DFT results

formula, space group, case, theory, volume [A^3/atom], experimental value
Nb2Mo2S3Se5, P3m1, -, GFN1-xTB (tight binding), 18, -
orthorhombic VTi₂TaSi₄, "Pmm2, orthorhombic", under 4 GPa, optB88-vdW, 14, -
monoclinic Zr₃Si₃N₈, "C2, monoclinic", -, GGA-PBEsol, 12, -
rhombohedral MgCa₃LiB₃N₆, "R3̄m, rhombohedral", biaxially strained by +2.4% in the (0001) plane, r²SCAN, 12, -
gamma′-Ni3Al, Pm-3m, -, r²SCAN, 11, -
CuCo2AlO4, C2/m, at 3 GPa, LDA, 9, -
orthorhombic HgCd₂Te₃, "C222, orthorhombic", -, Stillinger-Weber (force field), 34, -
Ti₂CSn MAX phase, "P6₃/mmc, hexagonal", -, PET-OMat-S (machine-learned potential), 15, -
tetragonal Ni₆CoMn, "P4/mmm, tetragonal", -2% [001] uniaxial strain, MEAM (force field), 11, -
trigonal SnSiNSb, "P3m1, trigonal", under 2 GPa, rev-vdW-DF2, 24, -
rhombohedral ordered Ta₀.₈Nb₀.₂C, "R3̄m, rhombohedral", -1% [0001] uniaxial strain, AM05, 11, -
InGaSe2, P4/mmm, +4.5% biaxial strain in the (001) plane, PET-OMAD-S (machine-learned potential), 24, -
Co2PtNiAl4, P4/mmm, -, MACE-MPA-0 (machine-learned potential), 12, -
cubic germanium(II) telluride, -, -, WC, 26, volume = 27.16 Å³/atom (diffraction)
trigonal ordered Ga₀.₅Al₀.₅N, "P3m1, trigonal", +3.6% [11̄00] uniaxial strain, SevenNet-0 (machine-learned potential), 11, -
perite BiPbO₂Cl, -, -, GGA-PBE, 21, volume = 19.49 Å³/atom (diffraction)
lonsdaleite (carbon), -, -, GFN1-xTB (tight binding), 6, volume = 5.66 Å³/atom (diffraction)
zinc-blende Sn₀.₅Ge₀.₅, -, biaxially strained by +1.5% in the (001) plane, RPBE, 32, -
hexagonal CuIr, "P6̄m2, hexagonal", -, LDA, 13, -
L12 ZrIr3, Pm-3m, -, MACE-MPA-0 (machine-learned potential), 16, volume = 15.29 Å³/atom (diffraction)
Cd2SnGeAs4, Fmm2, -, GGA-PBEsol, 27, -
rhombohedral TaZrC₂, "R3̄m, rhombohedral", -, GGA-PBEsol, 12, -
orthorhombic ordered Si₀.₅Sn₀.₅, "Pmma, orthorhombic", -, GFN1-xTB (tight binding), 27, -
Be3La2P4, P-6m2, -, PET-OMAD-S (machine-learned potential), 22, -